Compound; Symmetry; Case; Theory; Remark; Cell volume per atom [Å^3/atom]; measured
Ag1 Cu4 Ga2 Li1 S8; Amm2; (010) biaxial strain, ε = +1%; PBEsol; -; 18.6; -
anti-ThCr2Si2-type Gd₂BiO₂; -; (001) biaxial strain, ε = +2%; CHGNet 0.3.0 (machine-learned potential); -; 21.3; -
Cu1 P1 Pt5; P4/mmm; -; vdW-DF-C09; -; 14.8; -
BaAgNiAl5; C2/m; -; PET-MAD-S 1.6 (machine-learned potential); -; 19.5; -
β-TaNO; P2₁/c; -; HSE06; -; 10.6; volume = 10.66 Å³/atom (diffraction)
carbon dioxide; Pnma; -; r2SCAN+D3(BJ); doubtful: two programs disagree under rVV10; 14.0; CO2 (Pa-3): volume = 14.82 Å³/atom (150 K, diffraction)
C₂₀H₂₀F₆O₄PS₁₂; P-1; [010] axis strained uniaxially by +1.5%; rVV10; -; 11.8; unstrained C20H20F6O4PS12 (P-1): volume = 12.20 Å³/atom (293 K, diffraction)
Hf3 S4 Se4 W1; Cc; -; PET-MAD-S 1.6 (machine-learned potential); -; 23.1; -
C₇H₇IN₂O; P-1; under 2 GPa; HSE06+D3; -; 10.2; -
N9 P1; R-3; -; HSE06+D3; -; 16.1; -
chromium monosilicide; P2₁3; (111) biaxial strain, ε = +1.5%; PBEsol; -; 12.0; unstrained CrSi (P213): volume = 12.33 Å³/atom (diffraction)
Al1 Co8 Nb1 Ru4 W2; I4mm; -; r2SCAN; -; 12.3; -
Al3 Co2 Cu1; P4/mmm; -; r2SCAN; -; 11.8; -
B2 cobalt aluminide; Pm-3m; -; r2SCAN; -; 11.2; -
Al6 In2 N1; Fm-3m; -; TM; -; 16.3; -
B4 Co3 Fe4 Mn1; Amm2; -; PET-OMat-S (machine-learned potential); -; 9.0; -
TiAlB4; P6/mmm; +3% biaxial strain in the (11-20) plane; CHGNet 0.3.0 (machine-learned potential); -; 8.8; -
LiSb3O4Cl2; Amm2; -; r2SCAN; -; 16.5; -
Mo1 Zn1; I4/mmm; (100) biaxial strain, ε = -2%; r2SCAN; -; 14.5; -
MnNi2In3; P4/mmm; -; HSE06; -; 16.7; -
Sb6 Sc1 Y5; C2/m; (001) biaxial strain, ε = +0.75%; r2SCAN; -; 29.5; -
MoMg6; Fm-3m; -; HSE06; -; 21.8; -
As2 Hf3 Sb2 Zr1; P-3m1; P-3m1 atomic arrangement with 5% mixed pairs; PET-MAD-S 1.6 (machine-learned potential); -; 21.8; -
C₉H₇P₃; P-1; -; rVV10; -; 13.0; -
Al1 Ga1 Se2; P-6m2; -; r2SCAN+rVV10; -; 24.8; -
Al2 W1 Zn1; I-4m2; -; SevenNet-0 (machine-learned potential); -; 14.7; -
Al1 C3 Ti5 V1; R3m; -; PET-OMat-S (machine-learned potential); -; 13.0; -
La4Zn2Al; R-3m; -; r2SCAN; -; 28.9; -
Fe2 Ni2 Pd1 Pt2; C2/m; -; PET-OMat-S (machine-learned potential); -; 12.8; -
Ti8C2N3; C2/m; at 6 GPa; r2SCAN; -; 11.5; -
Li5 Ni1 Ti2; I4/mmm; -; r2SCAN+rVV10; -; 15.1; -
Cd2 Te7 Zn5; R3m; -; PBEsol; -; 29.7; -